DFT results

## Al5NPAs3 (R3m), at 3 GPa
HSE12s results
computed band gap: 0.65 eV

## Lu2ScAgO6 (P-1)
r²SCAN results
volume: 12.4 Å³ per atom

## Ga5PAs4 (Imm2), +1.5% biaxial strain in the (001) plane
LDA results
energy relative to the unstrained cell: 3.684 meV/atom
mean in-plane stress, positive in tension: 1.773 GPa

## SrScAgTe3 (P21/m)
PBE0 results
computed band gap: 1.74 eV

## Pt2GeSi2 (P63/mmc)
MACE-MPA-0 (machine-learned potential) results
shear modulus (Hill average): 41.04 GPa
Young's modulus (Hill average): 113.2 GPa
elastic constant C11: 188.2 GPa
elastic constant C12: 135.7 GPa
elastic constant C13: 121.4 GPa
elastic constant C33: 290.6 GPa

## Ag6Ge2O7 (P21)
HSE06 results
lattice constant a: 5.494 Å
lattice constant b: 9.982 Å
lattice constant c: 16.50 Å
density: 6.640 g/cm³
mean distance to the nearest neighbour: 1.935 Å
β of the conventional cell: 90.29 °
experimental value: a = 5.371, b = 9.983, c = 16.225 Å (crystal structure determination, on the paper's own axes)

## C8H14O4 (P1), -1% biaxial strain in the (010) plane
MACE-MPA-0+D3(BJ) (machine-learned potential) results
remark: doubtful: it relaxed to a cell whose proportions differ from the given one's by over 8%
energy relative to the unstrained cell: 0.144 meV/atom
mean in-plane stress, positive in tension: -0.241 GPa

## MgBeMn2Te4 (R3m)
r²SCAN results
remark: not the ground state
magnetic moment: 1.25 μB per atom